Simulation summary

| Crystal | Symmetry | lab value | Theory | Result |
|---|---|---|---|---|
| tetragonal F₇Rb₃V₂ | I4/mmm, no. 139 | - | r2SCAN+U | max. atomic-sphere spin moment ms 2.26 μB |
| YCo3Cu2 | P6/mmm | - | r²SCAN | max. atomic-sphere spin moment ms 1.74 μB |
| Zr3Fe2Si3 | Cmcm | - | r²SCAN | max. atomic-sphere spin moment ms 2.06 μB; energy by which the best altermagnetic configuration is favored over the best non-altermagnetic one -30 meV per magnetic atom |
| orthorhombic MnMo₂Nb₃ | Cmmm, no. 65 | - | r²SCAN | max. atomic-sphere spin moment ms 2.95 μB |
| monoclinic Bi₂CuO₆Ti | P2₁/c, no. 14 | - | r2SCAN+U | max. atomic-sphere spin moment ms 0.70 μB; energy by which the best altermagnetic configuration is favored over the best non-altermagnetic one -5.2 meV per magnetic atom |
| Ce2SiBr2 | R-3m | - | r2SCAN+rVV10 | max. atomic-sphere spin moment ms 1.01 μB |
| trigonal Ba₃Ir₂MgO₉ | P3̄m1, no. 164 | - | r²SCAN | max. atomic-sphere spin moment ms 0.78 μB |
| cubic B₁₂Pu | Fm3̄m, no. 225 | - | r²SCAN | max. atomic-sphere spin moment ms 4.32 μB |
| NiWO4 | P21/c | NiWO4 (P2/c): ordered moment 2.25 μB (single crystal, for Ni, single-crystal neutron diffraction) | r2SCAN+U | max. atomic-sphere spin moment ms 1.69 μB; energy by which the best altermagnetic configuration is favored over the best non-altermagnetic one -11 meV per magnetic atom |
| monoclinic O₈P₂SnW | C2/m, no. 12 | - | r2SCAN+U | max. atomic-sphere spin moment ms 0.92 μB |
| Ti2Te | C2/m | - | r²SCAN | max. atomic-sphere spin moment ms 0.60 μB |
| orthorhombic AsFeHf | Pnma, no. 62 | - | r²SCAN | max. atomic-sphere spin moment ms 2.47 μB; average spin splitting in the highest 1 eV of occupied states 0.084 eV; mean spin-splitting energy over the first 1 eV of the unoccupied bands 0.051 eV; energy by which the best altermagnetic configuration is favored over the best non-altermagnetic one 17 meV per magnetic atom |